First-principles data

Crystal; Space group; Case; expt.; Theory; Remark; Result
CoPt2Ni9; P-3m1, No. 164; (0001) plane strained biaxially by +0.5%; -; PET-OMat-S (machine-learned potential); -; "energy relative to the unstrained cell 0.707 meV/atom; mean in-plane stress, positive in tension 1.941 GPa"
CdCrSi4O10; P4/ncc, No. 130; -; -; TASK; -; net magnetic moment 0.25 μB per atom
CrPd; P4/mmm; -; -; SOGGA; -; formation energy 0.10 eV per atom
TCNE (C6N4); P21/c, No. 14; P = 8 GPa; -; HSE06+D3; -; calculated band gap 2.46 eV
Y2Cr2C3; C2/m, No. 12; (001) plane strained biaxially by -1%; -; PBEsol; -; "density of states within about 0.2 eV of the Fermi level 0.631 states/eV per atom; energy relative to the unstrained cell 2.271 meV/atom; mean in-plane stress, positive in tension -2.897 GPa"
WMo; Cmm2; +3% biaxial strain in the (001) plane; -; EAM (force field); -; volume 16.4 Å³ per atom
antiperovskite Ni3GaC; -; -; -; HSE06; -; bulk modulus 219 GPa
RhCoAl2; Fm-3m; -; -; PBEsol; -; volume 12.3 Å³ per atom
germanium(IV) sulfide (GeS2); P42/nmc, No. 137; P = 4 GPa; -; r²SCAN+D3(BJ); -; hole mass (harmonic mean over directions) 1.164 m_e
Y2Co2CSn2; C2/m, No. 12; -; -; PET-OMat-S (machine-learned potential); -; bulk modulus 90 GPa
AuAsTe; C2/c, No. 15; -; -; optB88-vdW; -; hole mass (harmonic mean over directions) 0.253 m_e
Ta3Nb4Fe; P4/mmm, No. 123; AFM, alternating (110) planes; -; PBEsol; doubtful: differences from other cells or methods may come from unequal k-meshes, smearings or other settings; volume 16.6 Å³ per atom
SrAuSn2; Cmcm, No. 63; -; -; r²SCAN+D3(BJ); doubtful: it includes the strain energy of another functional's geometry; formation energy -0.62 eV per atom
C4H5BrN2O; P-1, No. 2; P = 3 GPa; C4H5BrN2O (P-1) at ambient pressure: volume = 11.53 Å³/atom (293 K, diffraction); rVV10; -; volume 9.4 Å³ per atom
Tl4CdHgSe4; P2/m, No. 10; -; -; r2SCAN; -; "onset of strong absorption (10 per μm) 1.880 eV; reflectance at 589 nm 36.56 %; refractive index at 589 nm 3.917; extinction coefficient at 589 nm 0.721; refractive index at 193 nm 1.138; extinction coefficient at 193 nm 1.785"
MgLa3N; Pmmm, No. 47; (010) plane strained biaxially by -1%; -; PBEsol; -; volume 26.4 Å³ per atom
In4C2SSe; I-4, No. 82; -; -; M06-SX; -; calculated band gap 1.41 eV
Pd6Cu2B; Fm-3m, No. 225; -; -; HSEsol; -; density of states within about 0.2 eV of the Fermi level 0.282 states/eV per atom
ZnInAsSe; R3m, No. 160; -; -; r2SCAN; -; "onset of strong absorption (10 per μm) 2.272 eV; reflectance at 589 nm 29.70 %; refractive index at 589 nm 3.348; extinction coefficient at 589 nm 0.383; refractive index at 193 nm 1.918; extinction coefficient at 193 nm 2.099"
SrCa7Ni4; P1, No. 1; (100) plane strained biaxially by +4.5%; -; PBEsol; -; calculated band gap 0.00 eV
PtAg3; Pm-3m; -; -; PET-OMat-S (machine-learned potential); -; lowest optical phonon at the zone centre (negative if imaginary) 108.0 cm⁻¹
CaCdPH; P63mc, No. 186; (0001) biaxial strain, ε∥ = +2%, ε⊥ = 0; -; r2SCAN; doubtful: two programs disagree under PBEsol; hole mass (harmonic mean over directions) 0.819 m_e
HgPbZn2S3Se; Cm, No. 8; -; -; HSE06; -; "density 5.576 g/cm³; mean distance to the nearest neighbour 2.441 Å; lattice constant a 15.15 Å; lattice constant b 4.034 Å; lattice constant c 8.174 Å; β of the conventional cell 121.7 °"
Ag6AsPS6; R3; -; -; r2SCAN; -; mean electron effective mass 0.47 electron masses